{"compound": "ordered Ga0.75Al0.25N", "space_group": "No. 156", "method": "GW (G0W0 from PBE)", "computed E_g^dir [eV]": 3.630, "experimental value": "Ga0.75Al0.25N (alloy, P63mc): band gap 3.95 eV (film, 106 nm, 300 K, spectroscopic ellipsometry)"}